crystal; symmetry; system; theory; remark; workfunction [eV]; expt.
Al3Cu2 (101) surface; I4/mmm; 10.9 Å slab; PBEsol; -; 4.33; -
Hf3SSe2Te3; -; neutral Te vacancy (site 2 of 3) in a sheet, 27-atom cell; PBEsol; doubtful; 4.60; -
Hf3Ge2; P4/mbm; (100) surface, 10.8 Å film; r2SCAN; -; 3.89; -
t-Te (10-11) surface; -; 11.6 Å slab; HSE06; -; 5.30; Te (P3121): work function = 4.95 eV
Ga3AsBi2; Imm2; (010) surface, 6.5 Å film; PBEsol; -; 4.42; -
NbP (110) surface; I41md; 3.5 Å slab; PBE; -; 4.41; -
Bi3Na (0001) surface; P63/mmc; 11.2 Å slab; AM05; -; 3.47; -
SnIn (010) surface; C2/m; 5.1 Å slab; WC; -; 4.01; -